When In3Se3S [R-3m] is calculated with TM, the volume is 26.3 Å³/atom.

When K2Sb2TeSe3 [P1] is calculated with DFT (r2SCAN), the mean electron effective mass is 0.37 m_e.

When NaIn2TiCl6 [R-3] is calculated with DFT (r2SCAN), the density of states within about 0.2 eV of the Fermi level is 0.510 states/eV per atom, the spin polarisation near the Fermi level is 100 % and the largest spin moment on one atom is 0.905 μB.

When VMo3S7Se [P3m1] (at the lattice parameters of TaMo3S7Se) is calculated with r2SCAN+D3(BJ), the density of states within about 0.4 eV of the Fermi level is 0.116 states/eV per atom, the spin polarisation near the Fermi level is -36.44 % and the largest spin moment on one atom is 0.987 μB.

In experiments on TlMnF3 (Pm-3m), the ordered moment is 4.9 μB (for Mn, neutron powder diffraction). We ran SCAN on perovskite TlMnF3 and found that its largest spin moment on one atom is 4.571 μB.

When Au2Ag6Sb [Immm] is calculated with hybrid DFT (HSE06), the theoretical band gap is 0.00 eV.

We ran BEEF-vdW on MnFe2Si3 [Cmmm] (on the lattice of MnFe2Ge3) and found that its net magnetic moment is 0.79 μB/atom.

When Co2NiCu [P21/m] is calculated with DFT (r2SCAN), the density of states within about 0.2 eV of the Fermi level is 0.878 states/eV per atom, the spin polarisation near the Fermi level is -67.65 % and the largest spin moment on one atom is 1.888 μB.